{"compound": "B2 Ga2 O7 Sr1", "space_group": "Cmcm", "method": "HSE12", "calculated widest gap near the Fermi level [eV]": 6.568, "calculated gap between filled and empty levels [eV]": 6.568}
{"compound": "In1 N4 Sc2 Y1", "space_group": "C2/m", "system": "V_N× (next to 1 In, 4 Sc and 1 Y), 32-atom simulation cell", "method": "optB88-vdW", "calculated widest gap near the Fermi level [eV]": 0.713, "calculated gap between filled and empty levels [eV]": 0.000}
{"compound": "As6 Ga7 In1 P2", "space_group": "Cmm2", "system": "Bi_As (site 3 of 3), 1/12 substitution", "method": "DFT (PBEsol)", "calculated widest gap near the Fermi level [eV]": 0.229, "calculated gap between filled and empty levels [eV]": 0.229}
{"compound": "Ge1 In2 Te1", "space_group": "I-42d", "system": "Sb_Ge, 1/8 substitution", "method": "HSE06 hybrid DFT", "calculated widest gap near the Fermi level [eV]": 0.274, "calculated gap between filled and empty levels [eV]": 0.000}
{"compound": "Mg3Cd3S5Se", "space_group": "Pm", "system": "neutral Mg vacancy (site 1 of 3), 24-atom cell", "method": "HSE06 hybrid DFT", "calculated widest gap near the Fermi level [eV]": 1.633, "calculated gap between filled and empty levels [eV]": 0.000, "largest spin moment on one atom [μB]": 0.441}
{"compound": "Hg3Zn4S7", "space_group": "I-4m2", "system": "Cl substituting for S (site 2 of 4), 1 in 14", "method": "r2SCAN meta-GGA", "calculated widest gap near the Fermi level [eV]": 0.873, "calculated gap between filled and empty levels [eV]": 0.000}
{"compound": "LiNbO3-type ZnTiO3", "space_group": "R3c", "method": "HISS", "calculated widest gap near the Fermi level [eV]": 5.383, "calculated gap between filled and empty levels [eV]": 5.383, "measured": "ZnTiO3 (R-3): band gap = 3.06 eV"}
{"compound": "hexagonal Mg3BN3", "system": "Te_B, 1/6 substitution", "method": "HSE06 hybrid DFT", "calculated widest gap near the Fermi level [eV]": 1.200, "calculated gap between filled and empty levels [eV]": 1.200, "net spin moment of the cell [μB]": 1, "largest spin moment on one atom [μB]": 0.179}
{"compound": "Ga2 P1 Sb1", "space_group": "P1", "system": "Ga_Sb× (site 1 of 2), 32-atom simulation cell", "method": "HSE06 hybrid DFT", "calculated widest gap near the Fermi level [eV]": 0.497}
{"compound": "F2 Sr2 Te2 Zn1", "space_group": "P-4m2", "system": "Cl_F (site 2 of 2), 1/8 substitution", "method": "r²SCAN0", "calculated widest gap near the Fermi level [eV]": 3.592, "calculated gap between filled and empty levels [eV]": 3.592}
{"compound": "orthorhombic perovskite ZnGeO3", "system": "B_Ge, B doping level: 12.5%", "method": "HSE06 hybrid DFT", "calculated widest gap near the Fermi level [eV]": 2.978, "calculated gap between filled and empty levels [eV]": 2.978, "net spin moment of the cell [μB]": 1, "largest spin moment on one atom [μB]": 0.446}
{"compound": "zircon-type ScVO4", "space_group": "I41/amd", "system": "In substituting for Sc, 1 in 8", "method": "CAM-B3LYP", "calculated widest gap near the Fermi level [eV]": 7.446, "calculated gap between filled and empty levels [eV]": 7.446, "measured": "undoped ScVO4 (I41/amd): optical gap = 3.49 eV (77 K, lowest band of the luminescence excitation spectrum)"}
{"compound": "Au1 Ba2 O6 Y1", "space_group": "Fm-3m", "system": "V_O×, 40-atom simulation cell", "method": "DFT (PBEsol)", "calculated widest gap near the Fermi level [eV]": 1.263, "calculated gap between filled and empty levels [eV]": 1.263}
{"compound": "As2 Cd1", "space_group": "I4122", "system": "Zn_Cd, 1/8 substitution", "method": "DFT (PBEsol)", "calculated widest gap near the Fermi level [eV]": 0.256, "calculated gap between filled and empty levels [eV]": 0.256, "measured": "undoped As2 Cd1 (I4122): band gap = 1.0 eV (298 K)"}
{"compound": "MgCdZn2Se4", "space_group": "I-42m", "system": "S substituting for Se, 1 in 16", "method": "GW (G0W0@PBEsol)", "calculated widest gap near the Fermi level [eV]": 2.107, "calculated gap between filled and empty levels [eV]": 2.107}
{"compound": "F3 Fe1", "space_group": "I41/amd", "system": "Mn_Fe, 1/8 substitution", "method": "DFT (PBEsol)", "remark": "doubtful", "calculated widest gap near the Fermi level [eV]": 0.459}
{"compound": "Al1 Bi1 Se1", "system": "Te_Bi in a sheet, 1/12 substitution", "method": "HSE06 hybrid DFT", "calculated widest gap near the Fermi level [eV]": 1.177, "calculated gap between filled and empty levels [eV]": 0.000}
{"compound": "F2 I1 K1 O2", "space_group": "Pca21", "method": "ωB97X", "calculated widest gap near the Fermi level [eV]": 10.74, "calculated gap between filled and empty levels [eV]": 10.74}
{"compound": "rhombohedral Bi2Se3", "space_group": "R-3m", "system": "Ca substituting for Bi, 1 in 14", "method": "HSE06+D3(BJ)", "calculated widest gap near the Fermi level [eV]": 1.000, "calculated gap between filled and empty levels [eV]": 0.000, "measured": "undoped Bi2Se3 (tetradymite type, R-3m): band gap = 0.28 eV"}
{"compound": "SrSiO3", "space_group": "Pm-3m", "system": "Cr substituting for Si, 1 in 8", "method": "vdW-DF2", "calculated widest gap near the Fermi level [eV]": 1.554, "calculated gap between filled and empty levels [eV]": 0.000}
{"compound": "InMnF3", "space_group": "P-1", "system": "Bi substituting for Mn, 1 in 6", "method": "r2SCAN meta-GGA", "remark": "not the ground state", "calculated widest gap near the Fermi level [eV]": 0.467}
{"compound": "Rb2TiBr6", "space_group": "Fm-3m", "system": "neutral Rb vacancy, 36-atom cell", "method": "DD-RSH-CAM", "remark": "doubtful: the k-mesh, or the interpolation on it, may be too coarse", "calculated widest gap near the Fermi level [eV]": 2.835}
{"compound": "NaLi2CrO4", "space_group": "I-42m", "system": "Mg substituting for Na, 1 in 4", "method": "HSE06 hybrid DFT", "calculated widest gap near the Fermi level [eV]": 1.287, "calculated gap between filled and empty levels [eV]": 0.088, "net spin moment of the cell [μB]": 5, "largest spin moment on one atom [μB]": 1.504}
{"compound": "Ba2 Cu2 S1 Se2", "space_group": "C2/m", "method": "PBEsol+D3(BJ)", "calculated widest gap near the Fermi level [eV]": 1.058, "calculated gap between filled and empty levels [eV]": 1.058}
{"compound": "Si5 Sn3", "space_group": "P-4m2", "system": "Si_Sn× (site 1 of 2), 32-atom simulation cell", "method": "HSEsol", "calculated widest gap near the Fermi level [eV]": 0.649, "calculated gap between filled and empty levels [eV]": 0.649}
{"compound": "Ba1 Ni1 O8 Se2", "space_group": "R-3", "system": "O_i×, 36-atom simulation cell", "method": "HISS", "calculated widest gap near the Fermi level [eV]": 5.494, "calculated gap between filled and empty levels [eV]": 5.494, "net spin moment of the cell [μB]": 6, "largest spin moment on one atom [μB]": 1.801}
{"compound": "Mg1 S4 Se4 Zn7", "space_group": "P3m1", "system": "I_Se (site 3 of 4), I doping level: 25%", "method": "r²SCAN0", "remark": "doubtful: the run may have ended in a false, metastable or unconverged electronic or spin state", "calculated widest gap near the Fermi level [eV]": 1.771, "calculated gap between filled and empty levels [eV]": 0.000, "net spin moment of the cell [μB]": 0.250, "largest spin moment on one atom [μB]": 0.059}
{"compound": "Al1 B2 Lu1 O6", "space_group": "R-3", "method": "HSE06 hybrid DFT", "calculated widest gap near the Fermi level [eV]": 7.776, "calculated gap between filled and empty levels [eV]": 7.776}
{"compound": "ScAg5O9", "space_group": "P1", "system": "middle pair", "method": "BEEF-vdW", "calculated widest gap near the Fermi level [eV]": 0.371, "calculated gap between filled and empty levels [eV]": 0.371}
{"compound": "cubic double perovskite Sr2AlTaO6", "method": "HSE06 hybrid DFT", "calculated widest gap near the Fermi level [eV]": 5.273, "calculated gap between filled and empty levels [eV]": 5.273}
{"compound": "Mg3 Pb5 S7 Se1", "space_group": "Cm", "method": "HSE06 hybrid DFT", "calculated widest gap near the Fermi level [eV]": 0.451, "calculated gap between filled and empty levels [eV]": 0.451}
{"compound": "F6 K1 Rb1 Te1", "space_group": "P3", "system": "Cu_i×, 27-atom simulation cell", "method": "DD-r²SCANH", "remark": "doubtful", "calculated widest gap near the Fermi level [eV]": 6.145}